First-principles data

With DFT-PBE, we obtain for AlCu2InO4 (space group P-3m1, trigonal) a cell volume per atom of 12.2 Å3/atom.

Calculations on K2NbO6Ta (space group P4/mmm, tetragonal) with PET-OMat-S (machine-learned potential) yield a cell volume per atom of 13.2 Å3/atom.

Calculations on BiFeSe3 (space group R3m) with DFT-PBEsol yield a cell volume per atom of 23.3 Å3/atom.

Calculations on Hf3N8Si3 (space group R3, rhombohedral) with DFT-PBEsol yield a cell volume per atom of 11.6 Å3/atom.

With rev-vdW-DF2, we obtain for Ga3SbTe6 (space group R3m, rhombohedral) a cell volume per atom of 28.2 Å3/atom.

Calculations on Al2AsO8P (space group P222, orthorhombic) (-2.4% biaxial strain in the (100) plane) with PBE+D3(BJ) yield a cell volume per atom of 14.0 Å3/atom.

Calculations on Mo3NbS8 (space group P-6m2, hexagonal) (+0.75% uniaxial strain along [0001]) with DFT (LDA) yield a cell volume per atom of 17.2 Å3/atom.

With SCAN, we obtain for rock-salt tin telluride (space group Fm-3m, cubic) a cell volume per atom of 31.9 Å3/atom. Experimentally, it has a volume of 31.45 Å³/atom (diffraction).

Calculations on Al2Ga4N3Sb3 (space group Cm, monoclinic) with DFT (r2SCAN) yield a cell volume per atom of 18.4 Å3/atom.

With DFT-PBEsol, we obtain for cesium germanium chloride (space group R3m, rhombohedral) a cell volume per atom of 29.5 Å3/atom.

With PET-OMAD-S+D3(BJ) (machine-learned potential), we obtain for BaHf2O6Sr (space group Fm-3m, cubic) a cell volume per atom of 13.8 Å3/atom.

With PET-OMAD-S+D3(BJ) (machine-learned potential), we obtain for BST50 (space group Amm2, orthorhombic) a cell volume per atom of 11.9 Å3/atom.

Calculations on FeMn (space group Pm-3m, cubic) with CHGNet 0.3.0 (machine-learned potential) yield a cell volume per atom of 10.9 Å3/atom.

Calculations on potassium lanthanum fluoride (space group P-6m2, hexagonal) with DFT-PBEsol yield a cell volume per atom of 13.6 Å3/atom.

With PET-OMat-S+D3(BJ) (machine-learned potential), we obtain for GaInS2 (space group P-6m2, hexagonal) a cell volume per atom of 23.8 Å3/atom.

With MACE-MPA-0 (machine-learned potential), we obtain for CoF4Mn (space group Cmmm, orthorhombic) (-1.6% uniaxial strain along [100]) a cell volume per atom of 13.2 Å3/atom.